Computed values

- CaNi₂F₆ (P3̄1m, No. 162): r2SCAN+U volume 12.7 Å³/atom
- Sc4SiTe3 (P2/c): r2SCAN+rVV10 volume 24.2 Å³/atom
- NbSiSb (P4/nmm, No. 129): DFT-r2SCAN volume 18.3 Å³/atom
- Sc₂SnO (Pnma, No. 62): DFT-r2SCAN volume 19.5 Å³/atom
- Zr3Cu4Si4 (Immm): DFT-r2SCAN volume 14.8 Å³/atom
- YHfZr2N4 (R3m): DFT-r2SCAN volume 12.5 Å³/atom
- AgIn₃Sb₂Te₂ (P4̄m2, No. 115): HSE06+D3 volume 32.9 Å³/atom
- Ca₂V₃O₈ (C2/m, No. 12): r2SCAN+U volume 12.0 Å³/atom
- FeNb₃S₆ (P6₃22, No. 182): DFT-r2SCAN volume 17.9 Å³/atom [lab value: volume = 17.53 Å³/atom (diffraction)]
- LiPtIn₄ (I4/mcm, No. 140): DFT-r2SCAN volume 21.1 Å³/atom
- KSrVO₄ (Pnma, No. 62): r2SCAN+rVV10 volume 15.1 Å³/atom [lab value: volume = 15.30 Å³/atom (diffraction)]
- double perovskite Sr₂LuBiO₆: DFT-r2SCAN volume 14.5 Å³/atom
- CaSc₄O₆ (Cmcm, No. 63): DFT-r2SCAN volume 11.6 Å³/atom
- ScTi3N4 (R-3m): DFT-r2SCAN volume 9.9 Å³/atom
- HfZrSeS₅ (Pm, No. 6): rev-vdW-DF2 volume 21.2 Å³/atom
- RhGeS (P2₁/c, No. 14): DFT-r2SCAN volume 16.5 Å³/atom